{"compound": "Y2Sc3InP6", "space_group": "Cm", "method": "PET-OMat-S (machine-learned potential)", "polycrystalline shear modulus in the Voigt-Reuss-Hill approximation [GPa]": 48.21, "VRH-averaged elastic modulus E [GPa]": 121.7}
{"compound": "GeS", "space_group": "Cmcm", "method": "HSE06@PBE", "theoretical bandgap energy [eV]": 0.9, "expt.": "GeS (Pnma): band gap = 1.6 eV"}
{"compound": "Sn3Ge4SeTe6", "space_group": "Cm", "system": "-1% (001) biaxial strain", "method": "PBEsol", "E(ε) − E(0) [meV atom⁻¹]": 1.120, "direction-averaged in-plane stress σip (positive for tension) [GPa]": -0.610}
{"compound": "HfZr3O8", "space_group": "P-4m2", "method": "PBE0@PBE", "theoretical bandgap energy [eV]": 6.9}
{"compound": "zinc-blende InP", "system": "-1.2% (001) biaxial strain", "method": "PBEsol", "directionally averaged hole effective mass (harmonic mean) [m_0]": 0.115, "E(ε) − E(0) [meV atom⁻¹]": 2.072, "direction-averaged in-plane stress σip (positive for tension) [GPa]": -1.106, "expt.": "unstrained InP (sphalerite, F-43m): hole mass = 0.4 m_e"}
{"compound": "L10 MnPt", "method": "PBE", "mean atomic volume [Å3/atom]": 15, "expt.": "volume = 14.66 Å³/atom (diffraction)"}
{"compound": "TiPdSi2", "space_group": "Pmn21", "system": "-1% uniaxial strain along [001]", "method": "PBEsol", "longest Si–neighbour distance in the first coordination sphere [Å]": 3.231, "mean lateral strain ε_lat [%]": 0.325}
{"compound": "Mg2AsI", "space_group": "R3m", "method": "HSE03", "theoretical smallest valence-to-conduction band gap at the same k-point [eV]": 1.291}